How well do first-principles methods describe DyPdSn (Pnma)?

Volume: expt.: 21.63 Å³/atom (diffraction) | calculated: PBE 22.3 Å³/atom; r²SCAN 21.89 Å³/atom